Experimentally, KMgSb (P4/nmm) has a volume of 31.65 Å³/atom (diffraction). We ran DFT (PBEsol) on KMgSb in P4/nmm and found that its cell volume per atom is 31.3 Å^3/atom.